Computed values

Formula & Symmetry & System & Functional & Remark & Computed min. direct gap [eV] & measured \\
\hline
ordered In$_{0.5}$Ga$_{0.5}$S & Pmn2$_{1}$, no. 31 & keeping the InGaSe$_{2}$ lattice & PBEsol0 & - & 2.909 & - \\
elpasolite Cs2LiLaCl6 & Fm-3m & - & vdW-DF-C09 & - & 4.744 & - \\
GaAl2N3 & P63mc & +1.8% shear strain between [1-100] and [0001] & HSE06 & - & 4.323 & GaAl2N3 (alloy, P63mc): band gap 4.87 eV (film, optical transmittance and reflectance) \\
WSSe & - & two-dimensional (2D) nanosheet & PBE0@PBE & - & 3.013 & - \\
ordered Na$_{0.5}$Li$_{0.5}$NbO$_{3}$ & R3, no. 146 & - & HSE06@PBE & - & 5.098 & - \\
alpha-trizinc diphosphide & P4$_{2}$/nmc, no. 137 & -3% (100) biaxial strain & r²SCAN & - & 0.365 & unstrained Zn3P2 (P42/nmc): band gap 1.5 eV (300 K, direct) \\
α-germanium(II) telluride & R3m, no. 160 & -1% (0001) biaxial strain & HSE03 & - & 0.607 & - \\
ordered NaCaAs$_{0.5}$Sb$_{0.5}$ & P4mm, no. 99 & - & HSE06@PBE & - & 1.623 & - \\
HfZrO4 & Cmmm & +3% uniaxial strain along [001] & GW (G0W0@PBEsol) & - & 5.202 & - \\
cubic perovskite yttrium monoaluminate & - & - & HSE06 & - & 5.025 & - \\
Cd$_{3}$TeS$_{2}$ & Cmc2$_{1}$, no. 36 & +3.6% strain along [100], no Poisson relaxation & HSE06@PBE & - & 1.619 & - \\
3C-SiC & F-43m & +4.5% biaxial strain in the (001) plane, other dimensions held & HSE06@PBE & - & 5.573 & unstrained SiC (3C, F-43m): smallest direct gap 6.0 eV (298 K) \\
LiCrTiO4 & Imma & +2.4% biaxial strain in the (010) plane, other dimensions held & LDA & - & 0.948 & - \\
YbGePCl & R3m, no. 160 & under biaxial strain of +1.6% in the (0001) plane, other dimensions fixed & rev-vdW-DF2 & 4f levels left out & 1.166 & - \\
PbMgS2 & R3m & - & PBE & - & 1.700 & - \\
ordered AlP$_{0.75}$As$_{0.25}$ & Amm2, no. 38 & +1% (001) biaxial strain & PBE & - & 1.427 & - \\
vanadium cobalt silicide VCoSi & F$\bar{4}$3m, no. 216 & +1% (001) biaxial strain & GW (G0W0@PBE) & - & 1.607 & - \\
Cs2NaAlCl6 & Fm-3m & -2% biaxial strain in the (001) plane & PBE0@PBE & - & 6.380 & - \\
indium gallium aluminum arsenide InGaAlAs$_{3}$ & P3m1, no. 156 & - & PBEsol & - & 0.162 & - \\
zinc-blende germanium carbide & F$\bar{4}$3m, no. 216 & -1% (001) biaxial strain & HSE06@PBE & - & 4.678 & - \\
ordered In$_{0.2}$Al$_{0.8}$P$_{0.5}$Sb$_{0.5}$ & Cm, no. 8 & +4.5% strain along [010], no Poisson relaxation & r²SCAN & - & 0.935 & - \\
β-strontium dibromide & - & - & r²SCAN & - & 5.014 & - \\
Si2N2O & Cmc21 & +3% biaxial strain in the (010) plane & PBEsol & - & 4.275 & - \\
ordered Mg$_{0.25}$Zn$_{0.75}$O & Cm, no. 8 & - & HSE06 & - & 2.963 & Mg0.25Zn0.75O (alloy, wurtzite, P63mc): band gap 3.8 eV (film, 300 K, optical absorption) \\